Calculated properties

SevenNet-l3i5+D3(BJ) (machine-learned potential) predicts that orthorhombic SiSe₂ (Ibam, #72) (at a pressure of 2 GPa) has a lowest optical phonon at the zone centre (negative if imaginary) of 82.54 cm⁻¹.
bond-order (force field) predicts that monoclinic CdZn₂Te₃ (Cc, #9) (under biaxial strain of -1.5% in the (001) plane) has an energy relative to the unstrained cell of 3.988 meV/atom and a mean in-plane stress, positive in tension of -1.483 GPa.
GGA-PBEsol predicts that rhombohedral CsLaTl₂I₆ (R3, #146) has an elastic constant C13 of 7.87 GPa, an elastic constant C33 of 10.56 GPa, an elastic constant C44 of 3.58 GPa, a Poisson's ratio (Hill average) of 0.405, a longitudinal speed of sound in a polycrystal of 1.605 km/s and a transverse speed of sound in a polycrystal of 0.642 km/s.
HSE06 hybrid DFT predicts that Cs3TaS2Se2 (Fmm2) has a computed band gap of 3.41 eV.
GGA-PBEsol predicts that tetragonal TaRu₂Sb (P4/mmm, #123) has a bulk modulus of 239 GPa.
r2SCAN meta-GGA gives tetragonal Ti₂HfZn (I4/mmm, #139) (cell parameters taken from Ti₂NbZn) a resistivity times mean free path, ρλ (in the basal plane) of 21.63 10⁻¹⁶ Ω m² and a resistivity times mean free path, ρλ (along c) of 25.85 10⁻¹⁶ Ω m².
GGA-PBEsol gives tetragonal Y₂ScInN₄ (P4mm, #99) an elastic constant C13 of 115.0 GPa, an elastic constant C33 of 296.7 GPa, an elastic constant C44 of 99.88 GPa, a Poisson's ratio (Hill average) of 0.247, a longitudinal speed of sound in a polycrystal of 7.161 km/s and a transverse speed of sound in a polycrystal of 4.150 km/s.
HSE06 hybrid DFT gives tetragonal In₃BP₄ (P4̄m2, #115) (cell parameters taken from Ga₃BP₄) a computed band gap of 0.50 eV.
GGA-PBEsol predicts that ErIrSi3 (I4mm) has a net magnetic moment of 0.50 μB/atom.
evGW0@PBEsol gives KIrS2 (R3m) a computed smallest direct gap of 2.110 eV.
SOGGA predicts that monoclinic Ag₂Pd₂Ni (P2/m, #10) has a net magnetic moment of 0.14 μB/atom.
HSE06+D3 predicts that trigonal InGaSe₂ (P3m1, #156) (at a pressure of 1.5 GPa) (remark: without LO-TO splitting) has a highest zone-center phonon frequency of 279 cm-1.
MS1 gives tetragonal TaTiNb₄Si₄ (P4/m, #83) a formation energy of -0.63 eV/atom.
modified Tersoff (force field) predicts that cubic Si (Ia3̄, #206) (uniaxial [001] strain of +3%) (remark: without LO-TO splitting) has a highest zone-center phonon frequency of 524 cm-1. In experiments on unstrained Si (diamond cubic, Fd-3m), the highest zone-centre phonon is 520 cm⁻¹ (single crystal, micro-Raman).
r2SCAN meta-GGA predicts that orthorhombic ScSbO₄ (Cmmm, #65) (uniaxial [010] strain of +0.8%) has an energy relative to the unstrained cell of 0.568 meV/atom and a uniaxial stress, positive in tension of 2.306 GPa.
PET-OMat-S (machine-learned potential) predicts that orthorhombic Au₃Ag (Pmm2, #25) (at a pressure of 3 GPa) has a lowest optical phonon at the zone centre (negative if imaginary) of 44.97 cm⁻¹.
BLYP gives orthorhombic HfSiC₂ (Pmc2₁, #26) (under biaxial strain of -2.4% in the (001) plane) an energy relative to the unstrained cell of 12.37 meV/atom and a mean in-plane stress, positive in tension of -6.217 GPa.
HSE06 hybrid DFT predicts that GdCuO2 (P63/mmc) (-3% biaxial strain in the (0001) plane) has a computed band gap of 3.88 eV.
HSE06 hybrid DFT gives trigonal Mg₂BeCd₃Te₆ (P3m1, #156) a computed band gap of 1.98 eV.
r2SCAN meta-GGA gives tetragonal NaAlPo₂ (I4/mcm, #140) (remark: doubtful) a hole mass (harmonic mean over directions) of 0.621 m_e.
r2SCAN+D3(BJ) gives trigonal Ge₂Sn₃S₄Se₆ (P3m1, #156) a volume of 23.6 Å³/atom.
r2SCAN meta-GGA predicts that Pb3CdSnS5 (R3m) (-0.5% uniaxial strain along [0001]) has an energy relative to the unstrained cell of 0.117 meV/atom and a uniaxial stress, positive in tension of -0.299 GPa.
DSH gives K2NiF4-type Sr₂TiO₄ ((110) in-plane biaxial strain of +1.5%, no out-of-plane cell relaxation) a computed smallest direct gap of 4.876 eV.
DFT-LDA gives monoclinic Ag₂HgGeS₃Te (Cm, #8) (under biaxial strain of +3% in the (001) plane) an energy relative to the unstrained cell of 5.584 meV/atom and a mean in-plane stress, positive in tension of 1.278 GPa.